Simulation summary

tetragonal IrBa₂O₄ in I4/mmm, #139, +2% biaxial strain parallel to (001) by rev-vdW-DF2 → volume per atom 16 Å^3/atom
NbCo2 in P63/mmc, -1% uniaxial strain along [0001] by hybrid DFT (HSE06) (remark: doubtful) → volume per atom 13 Å^3/atom; vs observed: unstrained NbCo2 (Fd-3m): volume = 12.95 Å³/atom (diffraction)
scheelite-type lutetium orthovanadate, -0.8% biaxial strain parallel to (001) by PET-OMAD-S+D3(BJ) (machine-learned potential) → volume per atom 11 Å^3/atom; vs observed: unstrained LuVO4 (I41/amd): volume = 12.80 Å³/atom (298 K, diffraction)
orthorhombic Nb₂Si₂CGe₃ in Cmm2, #35 by DFT (r2SCAN) → volume per atom 17 Å^3/atom
gurimite (barium orthovanadate), -0.5% uniaxial deformation along [11̄00] by PET-MAD-S 1.6 (machine-learned potential) → volume per atom 16 Å^3/atom; vs observed: unstrained Ba3V2O8 (R-3m): volume = 15.79 Å³/atom (diffraction)
Mg3Pd4Ga2 in P-3m1, +2.4% biaxial strain in the (0001) plane by DFT (PBEsol) → volume per atom 16 Å^3/atom
ZrTaRu2 in P4/mmm by DFT (r2SCAN) → volume per atom 17 Å^3/atom
trigonal NiCo₂Nb₃Si₃ in P3m1, #156 by DFT (r2SCAN) → volume per atom 15 Å^3/atom